At the r2SCAN+rVV10 level, a top Cu atom (originally bonded to 4 Cl) carrying 1 py (py = pyridine) on CuCl<sub>2</sub> (001) surface (simulation cell with a 1.67 nm² cross-section parallel to the surface) (remark: a lower magnetic state may exist; a state may be metastable) shows a Bader atomic charge of Cu of 1.03 e, a Q<sub>Bader</sub>(ligands, total) of 0.20 e, a Cu atom outward displacement of 1.51 Å, a length of the shortest bond between Cu and a surface atom of 2.28 Å and a remaining surface coordination of the Cu atom, ligands excluded of 4.

At the DFT (PBEsol) level, CrB-type CaSi in Cmcm (remark: not checked against measurements) shows an a-axis ρ₀λ figure of merit in the constant-mean-free-path approximation of 25.0 ×10⁻¹⁶ Ω m², a b-axis ρ₀λ figure of merit in the constant-mean-free-path approximation of 40.5 ×10⁻¹⁶ Ω m², a (ρ₀λ)_c, constant mean free path of 17.1 ×10⁻¹⁶ Ω m² and a product of bulk resistivity and electron mean free path, averaged over current directions, with constant mean free path of 24.4 ×10⁻¹⁶ Ω m².

According to r2SCAN+rVV10, cerium-doped Hf<sub>0.5</sub>Zr<sub>0.5</sub>O<sub>2</sub> in the polar Pca2_1 phase, Ce on 6.25% of cation sites (in-plane lattice fixed to the polar phase's (111) plane at +2% biaxial strain, most stable orientation of this phase, one Hf<sub>15</sub>Zr<sub>15</sub>Ce<sub>2</sub>O<sub>64</sub> special quasirandom structure) has an effective coordination number of Ce of 6.6, a mean bond length of cerium atoms of 2.274 Å, an effective coordination number of Hf of 6.7, a mean bond length of hafnium atoms of 2.146 Å, an effective coordination number of Zr of 6.6 and a mean bond length of zirconium atoms of 2.155 Å.

At the LAK level, NbNiSi in Pnma, No. 62 (relaxed using the r2SCAN functional, b the shortest axis and c the longest) shows an a-axis ρ₀λ figure of merit in the constant-mean-free-path approximation of 13.8 ×10⁻¹⁶ Ω m², a b-axis ρ₀λ figure of merit in the constant-mean-free-path approximation of 25.5 ×10⁻¹⁶ Ω m², a (ρ₀λ)_c, constant mean free path of 18.6 ×10⁻¹⁶ Ω m² and a resistivity × mean free path (constant MFP, based on direction-averaged conductivity) of 18.1 ×10⁻¹⁶ Ω m².

According to PBEsol on HSE06 geometries, an Al-for-Si substitution neighboring an Al-for-Si substitution in alpha-quartz O<sub>2</sub>Si in P3<sub>2</sub>21, No. 154 (charge -1, spin 1/2, about C1 symmetry, nucleus: Si with 4 O at 1.58 to 1.62 Å, 3.92 Å from the atom with the most spin) (remark: the isotropic part lacks core polarization) has an isotropic hyperfine constant a(²⁹Si) of 4.00 MHz and an axial component b of the ²⁹Si hyperfine tensor (A∥ = a + 2b) of -0.51 MHz.

At the PBEsol on r2SCAN geometries level, the model's 16 C atoms bonded to five Ta in the electrode in a stack of TaC(001)/m-HfO<sub>2</sub>(001)/TaC(001) stack (remark: atoms' shifts narrowly missed their lab check; one small model of the interface) shows an avg. C 1s ΔBE (initial state, vs. electrode-interior avg.) of -0.23 eV, a minimum initial-state C 1s binding energy minus the mean value inside the electrode of -0.51 eV and a maximum initial-state C 1s core-level shift relative to the mean line inside the electrode of 0.05 eV.

According to DFT (r2SCAN), an As-for-Ga substitution in wurtzite GaN (charge-state-specific ground-state geometry) (remark: not checked against measurements) has a (+2/0) CTL above the VBM of 2.09 eV, a ∂(ε(+2/0) − E<sub>VBM</sub>)/∂P of 16 meV/GPa and a d[E<sub>C</sub> − ε(+2/0)]/dP of 20 meV/GPa.

According to rev-vdW-DF2//r2SCAN+rVV10, the reaction [C2H3O2]* + Ru(tmm)(CO)3 → [C2H3O2]Ru(tmm)(CO)2* + CO (Ru(tmm)(CO)3 = tricarbonyl(trimethylenemethane)ruthenium) at a full inhibitor layer of acetic acid (bound by AcOH → C2H3O2* + H*; 3.2 per nm²), less one molecule per cell, on bare TiSi<sub>2</sub>(001) in the C54 phase (cell footprint 1.57 nm²) (remark: not checked against measurements; an unconfirmed saddle; its electronic state is in doubt; the slab has a lower form) has an activation barrier from the adsorbed state of 1.16 eV.

According to ωB97M-V/SMD//B3LYP-D4, the intermediate in the aqueous cleavage of the Ge-S bond of Ge(OH)3-SGeH3 (a cluster model of sulfur-passivated germanium) by HF (3 further explicit waters, etchant at 1 mol/L, associative path; at this point: adduct) has a Wiberg index of the scissile Ge–S bond to the leaving group of 0.93, an IAO charge on the central Ge atom of 1.53 e, a leaving S atom charge (IAO) of -0.48 e and a Wiberg bond order of the new Ge–F bond of 0.48.

At the rev-vdW-DF2//r2SCAN+rVV10 level, the reaction O-H* + SiH3(NiPr2) → O-SiH3* + HNiPr2 (first ligand exchange) on hydroxylated wurtzite ZnO(0001), with 5.6 bridging OH per nm² (1.08 nm² cell) (remark: not checked against measurements; the polar slab has an unscreened field) shows a net reaction energy including product desorption, from separated reactants to separated products of -0.14 eV, a reaction energy at the most stable site found, from separated reactants to separated products of -0.89 eV, an E<sub>rxn</sub> with the gaseous product still adsorbed, relative to the separated reactants of -1.12 eV and an energy required to desorb the gaseous product of 0.98 eV.

At the DFT (PBEsol) level, Ga<sub>0.75</sub>Sc<sub>0.25</sub>N (wurtzite), O content 6.25% of anion sites, compensating cation vacancies 2.08% of cation sites (fully relaxed Ga<sub>35</sub>Sc<sub>12</sub>N<sub>45</sub>O<sub>3</sub> supercell, one special quasi-random structure) (remark: not checked against measurements) shows a clamped static relative permittivity perpendicular to the c axis of 10.73 and a low-frequency dielectric constant for E ∥ c, clamped cell of 13.50.

At the ωB97M-V//ωB97X-D3(BJ) level, gaseous HfI(NMe2)3 (name: tris(dimethylamido)iodohafnium) (remark: not checked against measurements; the ion is at best metastable; a dipole-bound anion wouldn't show in this basis) shows an adiabatic electron affinity of -0.22 eV.

At the DD-PBE0 on HSE06 geometries level, a Zn vacancy neighboring a Si-for-Ga substitution in GaInO<sub>4</sub>Zn in P2/m, No. 10 (Ga and Zn ordered in rows, charge 0, spin 1/2, about C1 symmetry, nucleus: Si with 4 O at 1.62 to 1.68 Å, part of the defect, 5.26 Å from the atom with the most spin) (remark: this charge is never the stable one) shows a ∫(ρ↑ − ρ↓) dV over the atom's Voronoi cell of 0.000 electrons.

At the DFT (r2SCAN) level, La3GaBr3 in Pm-3m (r2SCAN structure) (remark: without dispersion, so weakly bound layers or chains may lie too far apart) shows a ρλ at constant λ of 47.2 ×10⁻¹⁶ Ω m².

According to transition-state theory on rev-vdW-DF2//r2SCAN+rVV10, the reaction MoO2Cl* + H2 → (MoO2Cl·H2)* (with its H-H bond parted) on amorphous WO3 with 4.1 OH per nm² (a model of tungsten's native oxide), carrying the product of O-H* + MoO2Cl2 → O-MoO2Cl* + HCl (supercell area 1.46 nm², p<sub>gas</sub> = 10 Pa) (remark: not checked against measurements; a spin crossing wasn't calculated; one patch of a glass that a learned potential made; the path was followed in a higher electronic state; the precursor's own reaction is doubtful; the product can fall back, so it assumes a further step that takes 1 s; with estimated vibrations) has a log10(r<sub>net</sub> / s⁻¹) per site at 150 °C, competing reactions neglected of -17.2, a log10(r<sub>net</sub> / s⁻¹) per site at 250 °C, competing reactions neglected of -13.5, a log10(r<sub>net</sub> / s⁻¹) per site at 350 °C, competing reactions neglected of -12.4 and a log10(r<sub>net</sub> / s⁻¹) per site at 450 °C, competing reactions neglected of -12.2.

At the PBE0-D3(BJ)//ωB97X-D3(BJ) level, the gas-phase ion-pair formation e⁻ + tBuBr → CH3CBr(CH2)CH3⁺ (rearranged) + H⁻ + e⁻ (parent molecule: tert-butyl bromide) (remark: not checked against measurements) shows a thermodynamic energy threshold E<sub>thr</sub> at 0 K of 10.34 eV.

At the transition-state theory on optB88-vdW//r2SCAN+rVV10 level, the reaction C4H10O3P* + H2O → BuPO3H2 + OH* at a full inhibitor layer of butylphosphonic acid (bound by BuPO3H2 → PC4H10O3* + ½ H2; 5.9 per nm²) on bare molybdenum(110) (supercell area 1.54 nm², p<sub>gas</sub> = 10 Pa) (remark: r2SCAN+rVV10 missed its lab check on layers' densities and losses; a higher saddle may lie on the way; includes a rearrangement of the surface; other bonds change too; the loss may only thin the layer) shows a log10(r<sub>net</sub> / s⁻¹) per site at 150 °C, competing reactions neglected of -7.7, a log10(r<sub>net</sub> / s⁻¹) per site at 250 °C, competing reactions neglected of -6.2, a log10(r<sub>net</sub> / s⁻¹) per site at 350 °C, competing reactions neglected of -5.1 and a log10(r<sub>net</sub> / s⁻¹) per site at 450 °C, competing reactions neglected of -4.3.

According to transition-state theory on r2SCAN+rVV10 (no better than guessing on published processes), the initial uptake of tetrakis(tert-butoxo)hafnium after the inhibitor butylphosphonic acid (100 Pa; a layer with a one-molecule gap in each cell wherever it stays) on Ru(0001) (clean) vs. a-HfO<sub>2</sub> (6.7 OH nm⁻²) (P<sub>prec</sub> = 10 Pa) (remark: this method missed its lab check on sticking probabilities; first steps on ideal surfaces, not a film's selectivity; one patch of a glass that a learned potential made; this approach missed its lab check on selectivity; uptake on HfO2 is rough; uptake on Ru(0001) may be too low) has a log10 of the Ru(0001)/HfO<sub>2</sub> uptake rate ratio at 150 °C of -38.3 and a log10 of the Ru(0001)/HfO<sub>2</sub> uptake rate ratio at 250 °C of -30.9.

At the r2SCAN on r2SCAN+rVV10 geometries level, a C atom (in C2H8N, which has no bond to the surface; bonded to 3 H and N; one of 2 alike) of reacted HNMe2 (turned into C2H8N (with H from the slab, with no bond to the surface)) on TiN(111) covered by 2/3 ML O + 1/3 ML OH, both on the N sites that continue the bulk lattice (surface coverage 1.08 nm⁻²) (remark: an idealized termination; other products may be lower; the hole is probably overscreened in this small cell; a charge-transfer final state, so the main line may lie higher) shows a C Bader charge (core-hole state, incl. hole charge) of -0.85 e and a Bader electrons gained by the adsorbate upon core-hole creation (overestimates the charge transfer) of 0.67.

At the PBE0-D3(BJ)//ωB97X-D3(BJ) level, the gas-phase dissociation CuS → Cu + S (remark: not checked against measurements) shows a dissociation energy at 0 K of 2.88 eV.

According to rev-vdW-DF2, the elementary step Mo(NH)(CO)<sub>3</sub>* → Mo(NH)(CO)<sub>2</sub>* + CO* on the Mo/N termination of β-Mo<sub>2</sub>N(001) (remark: this method missed its lab check; only an estimate, as no saddle converged) has an activation energy (E<sub>a</sub>) relative to the adsorbed reactant state of 0.38 eV.

According to a mean-field microkinetic model on RPBE//rev-vdW-DF2 (worse than guessing on published processes), thermal ALD cycle RuCp(CO)2Et/purge/N<sub>2</sub>H<sub>4</sub>/purge for Ru growth on Ru(0001) (doses: 10 Pa for 2 s then 100 Pa for 10 s, with 5 s purges) (remark: this model missed its lab check; the model has no sink for the precursor's carbon, so any that stays limits growth; no sign that the precursor is stable) has an upper temperature limit of the ALD window (scanned from 50 to 400 °C) of 400 °C.

According to HSE06 on r2SCAN geometries, a Zn atom (bonded to 4 O; 3.29 Å from the defect) at interstitial H (charge -1; as H on metal; nearest metals Ga at 1.6 Å, Zn at 1.9 Å, Zn at 2.6 Å, Ga at 2.7 Å and Ga at 3.1 Å) in amorphous oxide with a metal composition of In:Ga:Zn = 1:3:6 (remark: such values missed their lab check; a learned potential made the glass; usually not the lowest form at this charge) has a ⁶⁷Zn quadrupole coupling constant (C_Q) of 15.1 MHz.

According to RPBE on r2SCAN geometries, dissolved Li in Ti2N in P42/mnm (rich limits set by the pure elements or spontaneous vacancies, ignoring other compounds) (remark: not checked against measurements; this route is in doubt) has a Q<sub>int</sub> (equilibrium, Ti-rich, from the most stable site) of 1.68 eV and a Q<sub>int</sub> (equilibrium, N-rich, from the most stable site) of 3.46 eV.

According to r2SCAN+rVV10//rev-vdW-DF2, Ni(Me-amd) adsorbed on Al/Ni-terminated NiAl(110) precovered with 4.9 CN per nm² (1.64 nm² cell, Me-amd: N,N'-dimethylacetamidinate) (remark: the same calculation in rev-vdW-DF2 missed its lab check on clean surfaces; the clean surface's cell may differ in width; it binds differently on the clean surface) has a change in adsorption energy relative to the clean surface (positive = weaker binding) of -0.84 eV.

According to binary-encounter-Bethe (BEB) theory on Hartree-Fock orbitals with an ωB97M-V threshold, gaseous SiEt2 (name: diethylsilicon) (remark: not checked against measurements) has a rate coefficient for ionization by electron impact (Maxwell–Boltzmann distribution, k_BT_e = 2 eV) of 7.8e-16 m³/s, a rate coefficient for ionization by electron impact (Maxwell–Boltzmann distribution, k_BT_e = 3 eV) of 4.6e-15 m³/s, a rate coefficient for ionization by electron impact (Maxwell–Boltzmann distribution, k_BT_e = 5 eV) of 2.5e-14 m³/s and a rate coefficient for ionization by electron impact (Maxwell–Boltzmann distribution, k_BT_e = 10 eV) of 1.1e-13 m³/s.

According to hybrid DFT (HSE06), C<sub>2</sub>LuNi in Amm2, No. 38 (remark: not checked against measurements; the lattice has imaginary phonons at 295 K in one or more functionals) has a Sharvin conductance per unit area through the (001) plane of 0.123 ×10¹⁵ S/m², a Sharvin conductance per unit area through the (100) plane of 0.585 ×10¹⁵ S/m², a Sharvin conductance per unit area through the (010) plane of 0.265 ×10¹⁵ S/m², a Sharvin conductance per unit area through the (110) plane of 0.468 ×10¹⁵ S/m², a Sharvin conductance per unit area through the (101) plane of 0.508 ×10¹⁵ S/m² and a Sharvin conductance per unit area through the (011) plane of 0.223 ×10¹⁵ S/m².

According to DFT (r2SCAN), YZn<sub>3</sub> in Pnma, No. 62 (cell setting with b < a < c) has a cell length a of 6.634 Å, a b-axis lattice constant of 4.344 Å and a c of 10.012 Å. In experiments on it, a = 6.69, b = 4.405, c = 10.111 Å (diffraction, on the paper's own axes).

At the RPBE on rescaled rev-vdW-DF2 geometries level, Ni in place of one Co atom 0.9 Å below the Co/Si-terminated CoSi(100) surface (remark: the same calculation in rev-vdW-DF2 missed its lab check on pure metals; the clean slab may be magnetic) shows a substitution energy (Ni taken from ferromagnetic solid Ni, Co returned to ferromagnetic solid Co) of -0.01 eV.

According to r2SCAN-D4//rev-vdW-DF2, the Mo<sub>2</sub>Cl<sub>10</sub> crystal (C2/m phase, molecular solid, 3 formula units in each primitive cell) (remark: the same calculation in rev-vdW-DF2 missed its lab check on differences between like compounds; melting and decomposition are ignored; the crystal's vibrations may need more k-points; the crystal's electronic state is unsure) has a log10 of the 25 °C saturation vapor pressure in Pa of 1.5, a log10 of the 50 °C saturation vapor pressure in Pa of 2.6, a log10 of the 100 °C saturation vapor pressure in Pa of 4.2, a log10 of the 150 °C saturation vapor pressure in Pa of 5.5 and a sublimation temperature at 1 Torr vapor pressure of 312 K.

According to scalar-relativistic r2SCAN, a single gas-phase pair of neutral H and Bi atoms (most stable electronic state found, plus sign indicates excess positive charge on the Bi side) has a dipole moment with the atoms 1.3 Å apart of -0.55 D, a dipole moment with the atoms 1.4 Å apart of -0.31 D and a dipole moment with the atoms 1.5 Å apart of -0.06 D.

According to transition-state theory on r2SCAN+rVV10, the reaction [C2H5O]* + MoCl5 → Cl* + [C2H5O]MoCl4 at a full inhibitor layer of ethanol (bound by EtOH + OH* → C2H5O* + H2O; 4.1 per nm²) on amorphous TiO2 with 4.1 OH per nm² (1.46 nm² cell, gas at 10 Pa) (remark: not checked against measurements; from a constrained structure, not a true saddle; in the adsorbed product the ligand only bridges to the surface; one patch of a glass that a learned potential made; the constraint may raise the top; the products lie above the transition state; the separated products may be too high; with estimated vibrations) has a log10(r<sub>net</sub> / s⁻¹) per site at 250 °C, competing reactions neglected of 4.1.